DFT results

## Zn2SnSiAs4 (I-4)
hybrid DFT (HSE06) results
average volume per atom: 23.5 Å³ per atom

## tetragonal AgAlSe2 (#115), -1.5% biaxial strain parallel to (001)
DFT (PBEsol) results
average volume per atom: 23.8 Å³ per atom
experiment: unstrained AgAlSe2 (I-42d): volume 23.83 Å³/atom (diffraction)

## tetragonal Hf2AgNi3Al2 (#115)
hybrid DFT (HSE06) results
average volume per atom: 14.9 Å³ per atom

## trigonal IrAgCu2Al4 (#156)
DFT (r2SCAN) results
average volume per atom: 15.0 Å³ per atom

## trigonal NbMoSeTe3 (#156), +3% biaxial strain parallel to (0001)
rVV10 results
average volume per atom: 27.1 Å³ per atom

## orthorhombic SnSi4C (#44), pressurized to 8 GPa
DFT (LDA) results
average volume per atom: 16.9 Å³ per atom

## Co2Al2Ge (P-3m1)
SevenNet-0 (machine-learned potential) results
average volume per atom: 13.4 Å³ per atom

## orthorhombic SnGe (#24)
DFT (LDA) results
average volume per atom: 27.2 Å³ per atom